At the DFT (LDA) level, Ta2Mo3Co3 in Amm2 (at 9 GPa) shows a calculated energy band gap of 0.0 eV. At the r²SCAN+rVV10 level, Sn3Ge3N8 in P-6 shows a calculated energy band gap of 1.1 eV. At the WC level, CuAlNF in P3m1 shows a calculated energy band gap of 0.7 eV. At the DFT-r2SCAN level, Ag8Ca3 in Im-3m shows a calculated energy band gap of 0.0 eV. At the DFT-PBE level, ScInO3 in P63/mmc (-1.5% biaxial strain in the (10-10) plane) shows a calculated energy band gap of 2.4 eV. According to B3LYP, GeSi2 in Cm (+1.6% uniaxial strain along [010]) (remark: doubtful: the step to a band edge, which was taken from another method's bands, may not hold here) has a calculated energy band gap of 1.4 eV. In the lab, unstrained Zn2NCl (Pna21) shows a band gap of 3.21 eV. At the rSCAN level, Zn2NCl in P3m1 (-1% biaxial strain in the (0001) plane) shows a calculated energy band gap of 0.2 eV. At the DFT-r2SCAN level, Al4PAs3 in Pmm2 (+2.25% biaxial strain in the (001) plane, other dimensions held) shows a calculated energy band gap of 1.7 eV. According to PBEsol0, Cd2SeTe in R3m has a calculated energy band gap of 1.7 eV. Experiment gives BN (hexagonal, P63/mmc) a band gap of 6.4 eV (approximate). According to DFT (LDA), rock-salt BN has a calculated energy band gap of 1.6 eV. When GaAs0.25Sb0.75 (alloy, F-43m) at ambient pressure is measured, the band gap is 0.68 eV (polycrystal, 300 K, optical). At the TPSS level, Ga4AsSb3 in Cm (at 2 GPa) shows a calculated energy band gap of 0.0 eV. In the lab, BAs (F-43m) shows a band gap of 1.82 eV (cubic (zinc blende), single crystal, 300 K, UV-visible absorption). According to GW (G₀W₀@PBE), cubic BAs in F-43m has a calculated energy band gap of 1.8 eV.